Q: What does r2SCAN give for silver nickel palladium oxide (AgNiPd2O6) (C2/m)?
A: The volume is 13 Å3/atom.

Q: What does r2SCAN give for the Sr-Ni-Cu compound Sr2Ni5Cu12 (R-3m)?
A: The volume is 14 Å3/atom.

Task: estimate the r2SCAN result for yttrium tungsten boride (YWB4) (Pbam).
Answer: volume 11 Å3/atom

Q: What does HSE06 give for cubic Y2O3 (Ia-3)?
A: The volume is 15 Å3/atom.
When Y2O3 (Ia-3) is measured, the volume is 14.81 Å³/atom (diffraction).

Task: estimate the r2SCAN result for the Ta-In compound Ta3In (Pm-3n).
Answer: volume 19 Å3/atom

Task: estimate the r2SCANh result for CdZn15Ge16As8P24 (P1).
Answer: volume 21 Å3/atom

Q: What does r2SCAN+rVV10 give for La2Te2S (Pnma)?
A: The volume is 32 Å3/atom.

Task: estimate the r2SCAN result for the Ca-Ce-Pd compound Ca5CePd6 (Cmmm).
Answer: volume 22 Å3/atom

Q: What does r2SCAN+U+rVV10 give for calcium cobalt manganese oxide (Ca3CoMnO6) (C2/c)?
A: The volume is 11 Å3/atom.
Experiment gives Ca3CoMnO6 (R-3c) a volume of 11.58 Å³/atom (diffraction).

Q: What does r2SCAN give for ZnAl2O4 spinel?
A: The volume is 9 Å3/atom.
Experimentally, ZnAl2O4 (Fd-3m) has a volume of 9.46 Å³/atom (diffraction).

Task: estimate the HSE06 result for calcium vanadium oxide (Ca2V2O7) (C2/m).
Answer: volume 15 Å3/atom

Q: What does r2SCAN+rVV10 give for RuSbS (P21/c)?
A: The volume is 18 Å3/atom.